{"formula": "Ru3Rh", "sg": "P63/mmc", "case": "(10-10) surface", "xc": "r²SCAN", "surface energy σ [J m-2]": 2.94}
{"formula": "LiGaSe₂ (lithium gallium diselenide)", "sg": "#33", "xc": "r²SCAN", "magnetization M [μB per atom]": 0.00}
{"formula": "Zn3(PO4)2", "sg": "C2/c", "expt.": "volume 12.80 Å³/atom (diffraction)", "xc": "r2SCAN+rVV10", "volume per atom [Å^3/atom]": 11.6}
{"formula": "kesterite Cu2ZnGeS4", "sg": "I-4", "xc": "perturbation theory (r2SCAN)", "AMSET input high-frequency relative permittivity": 8.2}